crystal; space group; case; functional; remark; calculated bandgap energy [eV]; experiment
orpiment (As2S3); -; using the r2SCAN-rVV10 relaxed structure; DD-RSH-CAM with spin-orbit coupling; -; 3.0; band gap = 2.5 eV (monoclinic)
Cd1 Cs2 Ge3 S8; P212121; -; HSE06; -; 3.6; band gap = 3.38 eV (orthorhombic)
vacancy-ordered double perovskite Cs2TeBr6; -; -; rVV10; -; 1.7; optical gap = 2.68 eV (powder, UV-visible absorption)
rhombohedral KIO3; -; -; HSEsol; -; 3.7; KIO3 (P1): optical gap = 4.02 eV (single crystal, 298 K, optical absorption edge)
Mg3Al2Si3O12 garnet; -; geometry optimized with r2SCAN; HLE17; -; 6.2; band gap = 8.7 eV (pyrope, 300 K, normal-incidence specular reflectance)
alpha-Sr3(PO4)2; R-3m; -; HSE06+D3; -; 7.7; -
Bi3O4Cl; C2/c; -; B3LYP; -; 4.1; band gap = 3.16 eV (powder, optical absorption edge)
B6 Ba2 H4 O13; P21; geometry optimized with r2SCAN; r2SCAN0; -; 8.3; -
zinc-blende GaAs; F-43m; on the r2SCAN structure; G0W0@r2SCAN; -; 1.4; band gap = 1.42 eV (zincblende, 300 K, spectroscopic ellipsometry)
Cs1 Se3 Y1 Zn1; Cmcm; -; HSEsol; -; 3.0; band gap = 2.41 eV (orthorhombic, single crystal, (010) face)
CuMnO2; C2/m; on the r2SCAN+U structure; HISS; -; 2.6; -
Cu1 P2; P21/c; geometry optimized with r2SCAN; DD-RSH-CAM with spin-orbit coupling; -; 1.4; band gap = 1.51 eV (optical absorption edge at room temperature)
Li2 O6 Te1 W1; P21/c; geometry optimized with r2SCAN; G0W0@r2SCAN; -; 5.8; -
FeO; Fm-3m; on the r2SCAN+U structure; B3LYP; -; 2.8; -
K2 Se6 Sn2 Zn1; P4/ncc; -; HSE06; -; 2.6; K2 Se6 Sn2 Zn1 (tetragonal): band gap = 1.71 eV
chalcopyrite AgInTe2; -; -; HSE06+D3; -; 1.1; band gap = 0.95 eV (chalcopyrite)
Ba1 F4 Ni1; Cmc21; -; BLYP; -; 1.7; -
GdFeO3-type BaZrS3; -; -; HSE06; -; 1.8; band gap = 1.81 eV (distorted perovskite, ceramic, 300 K, photoluminescence)
K1 Sb1 Se2; P-1; using the r2SCAN-rVV10 relaxed structure; DD-r2SCANH with spin-orbit coupling; -; 2.4; -
Al1 F6 Li1 Sr1; P-31c; -; HSE06+D3; -; 9.9; optical gap = 10.4 eV (optical absorption edge)
Mo1 O7 Te1 Zn2; P21; -; RPBE; it relaxed far from the starting structure; 3.6; -
Cu1 Rb2 S4 V1; Fddd; -; LAK; -; 1.5; -
scheelite LiYF4; -; geometry optimized with r2SCAN; G0W0@r2SCAN, plus r2SCAN's shift by spin-orbit coupling; -; 12.5; band gap = 10.0 eV (scheelite)
chalcopyrite CuInSe2; I-42d; on the r2SCAN structure; HSE06; -; 0.7; band gap = 1.01 eV